r²SCAN run on tetragonal Pt2Pd3 (space group I4/mmm) finished: atomic volume = 15.0 Å^3/atom
HSE run on RbK3Na2As2 (space group P3m1), -3% uniaxial strain along [11-20] finished: a = 5.359 Å, cell length c = 10.89 Å, ρ = 2.493 g cm⁻³, average nearest-neighbor distance ⟨dNN⟩ = 3.264 Å, shortest As nearest-neighbour distance = 3.021 Å, longest As–neighbour distance in the first coordination sphere = 3.149 Å
HSE run on orthorhombic Na4Ag2Br3Cl3 (space group Amm2) (remark: doubtful: it includes the strain energy of another functional's geometry) finished: alloy formation enthalpy from the I4/mmm parent compounds Na2AgCl3 and Na2AgBr3 = 7.067 meV atom⁻¹
r²SCAN run on tetragonal Sc2NiAl (space group P4/mmm), on the lattice of Sc2NiIn (remark: without LO-TO splitting) finished: highest-frequency Γ mode without LO–TO splitting = 241 cm^-1
HISS run on orthorhombic ZrCoZn (space group Cmcm), -1.6% uniaxial strain along [001] finished: density of states N(E) averaged over approximately EF ± 0.2 eV = 0.373 states/eV per atom, strain energy per atom = 2.359 meV atom⁻¹, uniaxial stress (+ tensile, − compressive) = -3.094 GPa
GGA-PBEsol run on tetragonal Rb3TlCl4 (space group I4/mmm), +3% biaxial strain in the (100) plane finished: lowest zone-center optical phonon frequency (negative if imaginary) = -41.21 cm^-1, mean high-frequency relative permittivity = 2.790, directionally averaged long-wavelength refractive index = 1.670
HSE run on orthorhombic TiAg (space group Pmma) finished: atomic volume = 17.4 Å^3/atom [observed: TiAg (P4/mmm): volume 17.17 Å³/atom (diffraction)]
PBE0 run on half-Heusler ZrIrAs finished: calculated minimum direct band gap = 1.753 eV
DFT-LDA run on monoclinic MgPb3Sn2Te6 (space group C2/m) finished: calculated minimum direct band gap = 0.549 eV
r2SCAN+SOC run on La2AuAg3 (space group Pmm2) finished: calculated energy gap = 0.00 eV
r²SCAN run on trigonal Na2Ta2SeS3 (space group P3m1) finished: hole effective mass (harmonic mean over directions) = 0.617 mₑ
PET-MAD-S 1.6 (machine-learned potential) run on rhombohedral GaAl2B2As5 (space group R3m) finished: elastic stiffness coefficient c44 = 51.25 GPa, Poisson's ratio (Voigt–Reuss–Hill average) = 0.226, Vickers hardness (empirical model) = 8.653 GPa, polycrystalline longitudinal sound velocity = 5.983 km/s, isotropic aggregate VS = 3.559 km/s, elastic Debye temperature θD = 439.0 K